Calculated properties

When unstrained HfN (Fm-3m) is measured, the band gap is 0 eV (a metal, no gap). Calculations on hexagonal HfN (P6₃/mmc) (on the lattice of NbN) with DFT (PBE) yield a computed bandgap energy of 0.00 eV.

Calculations on MgS (P63mc) with DFT (PBEsol) yield a c33 of 88.05 GPa, a c44 of 16.51 GPa, a ν_VRH of 0.359, a longitudinal wave velocity of the polycrystalline aggregate of 6.300 km s⁻¹, a polycrystalline transverse sound velocity of 2.954 km s⁻¹ and an elastic-constant Debye temperature TD of 350.6 K.

Calculations on rhombohedral MgCdTe₂ (R3m) with DFT (PBEsol) yield an a of 4.578 Å, a cell parameter along the c axis of 22.34 Å, a density ρ of 4.814 g/cm³ and an average distance from each atom to its closest neighbor of 2.794 Å.

With r2SCAN meta-GGA, we obtain for L1₁-ordered PtCu (remark: doubtful) a near-Fermi-level density of states (DOS, window half-width ≈ 0.2 eV) of 0.390 states/eV per atom.

Experiment gives unstrained InP (zincblende, F-43m) a band gap of 1.42 eV. Calculations on zinc-blende InP (F-43m) (+1.2% uniaxial strain along [110]) with DFT (PBE) yield a computed direct gap Eg,dir of 0.376 eV.

Calculations on tetragonal Al₃BN₂P₂ (P-4m2) with DFT-LDA yield a bulk modulus of 154 GPa.

Calculations on hexagonal SiGe (P-6m2) with DFT-LDA yield a cell volume per atom of 20.6 Å³/atom.

In the lab, CdSe (P63mc) shows a bulk modulus of 55 GPa. With DFT (PBEsol), we obtain for zinc-blende CdSe a bulk modulus of 52 GPa.

With DFT-LDA, we obtain for ScAlN2 (P-4m2) (+1.5% biaxial strain in the (100) plane) a computed bandgap energy of 2.08 eV.

When TiAl2 (Cmmm) is measured, the volume is 16.09 Å³/atom (diffraction). With EAM (force field), we obtain for h-TiAl₂ a cell volume per atom of 17.1 Å³/atom.

With PW91, we obtain for TaNb3C4 (Pm-3m) (remark: doubtful) a near-Fermi-level density of states (DOS, window half-width ≈ 0.4 eV) of 0.345 states/eV per atom.

With PET-OMat-S (machine-learned potential), we obtain for tetragonal MoTaW₂ (P4/mmm) a cell volume per atom of 16.5 Å³/atom.

Calculations on LiPd (P-6m2) with DFT (PBE) yield a resistivity–mean free path product in the basal plane of 9.503 10⁻¹⁶ Ω m² and a ρλ figure of merit for c-axis transport of 33.48 10⁻¹⁶ Ω m².

With r2SCAN meta-GGA, we obtain for rock-salt NbC (Fm-3m) a near-Fermi-level density of states (DOS, window half-width ≈ 0.2 eV) of 0.354 states/eV per atom, a mean Fermi velocity ⟨vF⟩ of 8.443 10⁵ m/s, a Drude ħω_p (rms average over x, y and z) of 7.666 eV and a ρ0λ averaged over transport directions of 7.159 10⁻¹⁶ Ω m².

With DFT (PBEsol), we obtain for tetragonal BaPbSe₂ (P4/mmm) a polycrystalline shear modulus in the Voigt-Reuss-Hill approximation of 22.73 GPa, a polycrystalline Young's modulus (Hill) of 58.45 GPa, a ν_VRH of 0.285, a longitudinal wave velocity of the polycrystalline aggregate of 3.405 km s⁻¹, a polycrystalline transverse sound velocity of 1.866 km s⁻¹ and an elastic-constant Debye temperature TD of 195.2 K.

Calculations on tetragonal RbN₂ (I4/mmm) (on the lattice of RbO2) with DFT (PBEsol) yield a ρλ figure of merit for c-axis transport of 10.48 10⁻¹⁶ Ω m².

Calculations on GaBNP (P3m1) (+3.6% biaxial strain in the (0001) plane, other dimensions held) with GW (G0W0@PBE) yield a computed direct gap Eg,dir of 1.227 eV.

Calculations on cubic Li₄IBr₃ (Pm-3m) with DFT-LDA yield a polycrystalline transverse sound velocity of 2.228 km s⁻¹ and an elastic-constant Debye temperature TD of 269.4 K.

Calculations on L12 AgPd₃ with DFT (PBE) (remark: doubtful) yield a ΔE_mix vs. Fm-3m Ag and Fm-3m Pd of -27.18 meV atom⁻¹.

In experiments on TaGa3 (I4/mmm), the volume is 16.05 Å³/atom (diffraction). Calculations on D022 TaGa₃ with PET-OMAD-S (machine-learned potential) yield a cell volume per atom of 15.4 Å³/atom.

Calculations on RuIrCuPt (P4mm) with DFT (PBE) yield a near-Fermi-level density of states (DOS, window half-width ≈ 0.2 eV) of 0.741 states/eV per atom.

Experiment gives CdTe (F-43m) a volume of 34.01 Å³/atom (diffraction). With DFT (PBE), we obtain for zinc-blende CdTe (F-43m) a cell volume per atom of 36.3 Å³/atom.

With DFT (PBE), we obtain for rock-salt ScAs (+1.2% biaxial strain in the (001) plane) a ρλ figure of merit for c-axis transport of 38.86 10⁻¹⁶ Ω m².

With DFT-LDA, we obtain for B2 YIn (Pm-3m) a bulk modulus of 71 GPa.